| crystal | symmetry | case | method | remark | result | experiment |
|---|---|---|---|---|---|---|
| ordered YSc0.5Ga0.5N2 | No. 166 | - | PBE | - | mean electron mass 0.33 m_e | - |
| SnSi5C6 | No. 8 | - | PBE | - | volume 11.4 Å³/atom | - |
| alpha-PbF2 | Pnma | -1% biaxial strain in the (010) plane | PBE | - | hole mass (harmonic mean over directions) 1.604 m_e | - |
| KBa4Sb3O | No. 140 | uniaxial strain ∥ [001]: +1% | PBE | - | energy relative to the unstrained cell 0.437 meV/atom; uniaxial stress, positive in tension 0.397 GPa | - |
| tungsten telluride (WTe2) | - | freestanding sheet | optB86b-vdW | - | energy of formation 0.01 eV/atom | - |
| Cd3Hg3SSe5 | No. 156 | - | HSEsol | - | calculated band gap 0.34 eV | - |
| ordered MnSe0.5Te0.5 | No. 156 | - | PET-OMat-S (machine-learned potential) | not the ground state; without LO-TO splitting | top optical phonon 204 cm-1 | - |
| K3NbO8 | No. 121 | - | PBEsol | - | lattice constant a 6.792 Å; lattice constant c 7.768 Å; density 3.134 g/cm³; mean distance to the nearest neighbour 1.832 Å | a = 6.803 Å (powder X-ray diffraction) |
| Pd3As2Se2 | No. 12 | +3.6% shear deformation between [010] and [001] | MACE-MPA-0 (machine-learned potential) | - | energy relative to the unstrained cell 0.830 meV/atom; shear stress 0.376 GPa | - |
| ScCu3In2O6 | No. 12 | uniaxial strain ∥ [010]: +1% | PBEsol | - | volume 13.4 Å³/atom | - |
| GaAlSb2 | P3m1 | -1% biaxial strain in the (11-20) plane | PBEsol | - | energy relative to the unstrained cell 2.082 meV/atom; mean in-plane stress, positive in tension -1.111 GPa | - |
| mercury(I) bromide (HgBr) | No. 139 | uniaxial strain ∥ [100]: -0.8% | LDA (VWN) | - | calculated band gap 1.70 eV | - |
| aluminium (Al) | No. 220 | - | PBEsol | doubtful | density of states within about 0.2 eV of the Fermi level 0.399 states/eV per atom | - |
| HfTaN | No. 31 | 50% unlike-species pairs, Pmn21 ordering | LAK | doubtful: it includes the strain energy of another functional's geometry | energy relative to the Pm order with 50% unlike pairs -18.63 meV/atom | - |
| ordered Hf0.5Ti0.5O2 | No. 115 | at a pressure of 5 GPa | PBEsol | - | lattice constant a 3.446 Å; lattice constant c 5.046 Å; density 8.045 g/cm³; mean distance to the nearest neighbour 1.974 Å; mean distance from the Ti site to its 4 nearest neighbours 1.950 Å | Hf0.5Ti0.5O2 (Pbcn) at ambient pressure: density 7.21 g/cm³ |
| SnPbGe2 | No. 31 | biaxially strained by -2% in the (001) plane | r²SCAN | - | longest distance from Pb to its first shell of neighbours 2.725 Å; strain normal to the (001) plane 1.851 % | - |
| In2GaN3 | No. 164 | under biaxial strain of +2.25% in the (10-10) plane, other dimensions fixed | GFN1-xTB (tight binding) | without LO-TO splitting | top optical phonon 327 cm-1 | - |
| ordered Ta0.25Nb0.75P | No. 5 | uniaxial strain ∥ [100]: +0.75% | HSE06 | - | calculated band gap 0.00 eV | - |
| ordered Mo0.5W0.5O3 | No. 123 | biaxially strained by +0.5% in the (001) plane | LDA | - | volume 13.6 Å³/atom | - |
| ordered Sc0.4In0.4Ga0.2N | No. 160 | biaxially strained by -0.5% in the (0001) plane | PBEsol | - | mean electron mass 0.36 m_e | - |
| MoSeTe | No. 187 | - | vdW-DF | - | energy of formation -0.34 eV/atom | - |
| SrMnPb2 | No. 139 | fixed SrMnSn2 cell | PBE | - | mean distance to the nearest neighbour 3.020 Å; mean distance from the Pb site to its 4 nearest neighbours 2.959 Å | - |
| cubic CaTiO3 | Pm-3m | - | rSCAN | - | mean electron mass 0.58 m_e | - |
| Hg2PCl | R3m | - | PET-OMat-S (machine-learned potential) | - | energy of formation -0.19 eV/atom | - |